Computed values

With DFT (r2SCAN), we obtain for Ag2GeS3 (space group Cc) a volume of 22.2 Å³/atom. In experiments on Ag2GeS3 (Cmc21), the volume is 22.06 Å³/atom (diffraction). Calculations on Au8Sn (space group I4/mmm) with DFT (PBEsol) yield a volume of 17.6 Å³/atom. Calculations on Rb2PoBr6 (space group Fm-3m) with hybrid DFT (HSE06) yield a volume of 38.0 Å³/atom. Calculations on Mn3Co2Ge3 (space group P63/mcm) with MACE-MPA-0 (machine-learned potential) yield a volume of 12.8 Å³/atom. With DFT (r2SCAN), we obtain for TiCo2As2 (space group P-3m1) a volume of 14.5 Å³/atom. With MACE-MPA-0+D3(BJ) (machine-learned potential), we obtain for Hf2PtS6 (space group C2/m) a volume of 20.4 Å³/atom. Calculations on BaAl2O4 (space group Ama2) with DFT (PBEsol) yield a volume of 14.7 Å³/atom. As measured, BaAl2O4 (P6322) has a volume of 14.88 Å³/atom (diffraction). Calculations on Rb2MnCu2Te4 (space group C2/m) with DFT (r2SCAN) yield a volume of 30.6 Å³/atom. With rVV10, we obtain for IrNi3Se8 (space group P-3m1) a volume of 19.6 Å³/atom. Calculations on SrIr4Ga2Ge4 (space group I-42m) with DFT (PBEsol) yield a volume of 18.0 Å³/atom. Calculations on CaMg4La5 (space group P4/mmm) with PET-OMat-S (machine-learned potential) yield a volume of 33.0 Å³/atom. With MACE-MPA-0 (machine-learned potential), we obtain for MnCo2Pt5 (space group Fmm2) a volume of 14.5 Å³/atom.